With SCAN, we obtain for an ultrathin sheet of orthorhombic Sn2AsBr in Pmn2_1 (2L) a conduction band minimum below the vacuum level of 4.77 eV.
With PBE, we obtain for a zinc substitutional on gold in CsCl-type MgAu (1/16 substitution) a near-Fermi-level density of states (DOS, window half-width ≈ 0.4 eV) of 0.296 states/eV per atom.
With PBEsol+D3, we obtain for the (100) surface of Cd5S4Se in Imm2 (6.2 Å film) an ionization potential (IP) of 5.88 eV.
With PBE0, we obtain for trigonal Zn6Se2STe3 in P31m (remark: doubtful: it includes the strain energy of another functional's geometry) a ΔE_mix vs. P3m1 Zn2SeTe and P3m1 Zn2STe of -1.310 meV atom⁻¹.
With PBEsol, we obtain for a neutral mercury-on-antimony antisite in hexagonal KHgSb in P6_3/mmc (24-atom cell, chemical potentials of the pure elements) (remark: doubtful) a ΔEf of 0.58 eV.
With CHGNet 0.3.0 (machine-learned potential), we obtain for wurtzite gallium arsenide(10-10) surface in P6_3mc (6.9 Å thick film) a γ_surf of 0.22 J m-2. When GaAs (zinc-blende, F-43m) is measured, the surface energy is 0.86 J/m² ((110) face).
Calculations on the (100) surface of SrCu2Ge2 in I4/mmm (6.3 Å film) with PBEsol (remark: doubtful) yield a near-Fermi-level density of states (DOS, window half-width ≈ 0.2 eV) of 0.527 states/eV per atom.
With PBE, we obtain for MnP-type platinum monogermanide(010) surface (3.7 Å thick film) an avg. NN distance rNN of 2.561 Å, a distance between the top and bottom atomic planes of the slab of 2.866 Å and a separation of the closest pair of atoms of 2.561 Å.
With PBEsol, we obtain for D022 tantalum trialuminide in I4/mmm a volume of 15.6 Å^3/atom. As measured, it has a volume of 15.75 Å³/atom (293 K, diffraction).
Calculations on hexagonal La2AgCuSi2(11-20) surface in P-6m2 (6.4 Å thick film) with PBEsol yield a γ_surf of 1.36 J m-2.
Calculations on SnSi5Ge5C in Pm with PET-MAD-S 1.6 (machine-learned potential) yield a volume of 20.2 Å^3/atom.
With PBEsol, we obtain for monoclinic In4AlGaAs6(010) surface in Cm (18.9 Å thick film) an ionization potential (IP) of 4.85 eV.
Calculations on trigonal MgZnPI(11-20) surface in P3m1 (8.5 Å thick film) with HSE06 yield a conduction band minimum below the vacuum level of 3.56 eV.
Calculations on tetragonal ruthenium dioxide in P4_2/mnm with PBEsol yield a near-Fermi-level density of states (DOS, window half-width ≈ 0.4 eV) of 0.638 states/eV per atom.
With r2SCAN, we obtain for YScAl4N6 in Pm a volume of 10.6 Å^3/atom.
Calculations on rhombohedral ordered Hf0.5Zr0.5C in R-3m with r2SCAN yield a volume of 12.8 Å^3/atom.
Calculations on rhombohedral ordered Cd0.8Zn0.2Te(11-20) surface in R3m (4.5 Å thick film) with r2SCAN yield a γ_surf of 0.22 J m-2.
Calculations on a sheet of InS in R3m (4 layers) with HSE06@PBE yield a calculated direct band gap of 1.683 eV. Experimentally, bulk InS (β, orthorhombic) has a smallest direct gap of 2.58 eV.
With PBEsol, we obtain for triclinic InGaAl10N6P6 in P1 a ΔE_mix vs. Cm GaAl5N3P3 and Cm InAl5N3P3 of 2.815 meV atom⁻¹.
Calculations on tetragonal LaNiBN in P4/nmm with MACE-MPA-0 (machine-learned potential) yield a formation energy from the elements of -1.00 eV/atom.
Calculations on a zinc substitutional on platinum (next to 5 Ge, 4 Ni and 1 Si) in monoclinic Pt2Ni2SiGe3 in Pm (1/8 substitution) with r2SCAN+rVV10 (remark: doubtful: it includes the strain energy of another functional's geometry) yield a substitution energy of 1.96 eV.
With HSE06, we obtain for zinc-blende AlAs in F-43m a calculated direct band gap of 2.627 eV. In experiments on it, the smallest direct gap is 3.02 eV (300 K).
Calculations on orthorhombic V3B4(100) surface in Immm (4.4 Å thick film) with r2SCAN yield a workfunction of 4.72 eV.
Calculations on a neutral selenium-on-sulfur antisite (next to 4 Zn) in trigonal CdZnSSe in P3m1 (32-atom cell, chemical potentials of the pure elements) with PBE yield a ΔEf of 0.04 eV.
Calculations on tetragonal ordered Ge0.5Si0.5O2 in I4_1md with RPBE yield a volume of 9.2 Å^3/atom.
Calculations on hexagonal ordered Sn0.5Ge0.5(10-10) surface in P6_3/mmc (17.8 Å thick film) with r2SCAN (remark: doubtful) yield a near-Fermi-level density of states (DOS, window half-width ≈ 0.2 eV) of 0.427 states/eV per atom.
Calculations on the (100) surface of AgAuSn in I4mm (9.2 Å film) with revPBE (remark: doubtful) yield a near-Fermi-level density of states (DOS, window half-width ≈ 0.2 eV) of 0.334 states/eV per atom.
With WC, we obtain for monoclinic SnSi5 in P2_1/m (remark: doubtful: the gap is so narrow that the bands may be inverted) an average electron effective mass of 0.26 m₀.
Calculations on Ge substituting for Al in Bi2FeAlO6 in R3 (1 in 4) with LDA (remark: doubtful: it includes the strain energy of another functional's geometry) yield a substitution energy of 4.00 eV.
With HSE06+D3(BJ)-ATM, we obtain for a vanadium substitutional on titanium in monoclinic ordered Hf0.5Ti0.5Cl4 in P2 (1/4 substitution) (remark: doubtful) a calculated largest Eg near the Fermi energy of 2.538 eV.
Calculations on a neutral W vacancy in WVSe4 in P-6m2 (24-atom cell) with PBE+D3(BJ) yield a near-Fermi-level density of states (DOS, window half-width ≈ 0.4 eV) of 0.577 states/eV per atom, a spin polarisation in the vicinity of the Fermi level of -6.04 %, a total spin magnetic moment of the cell of 3.508 μ_B and a maximum local spin moment of 0.831 μ_B.
Calculations on tetragonal MgMnGe in P4/nmm with SevenNet-l3i5 (machine-learned potential) yield a volume of 16.3 Å^3/atom. When MgMnGe (P4/nmm) is measured, the volume is 17.14 Å³/atom (diffraction).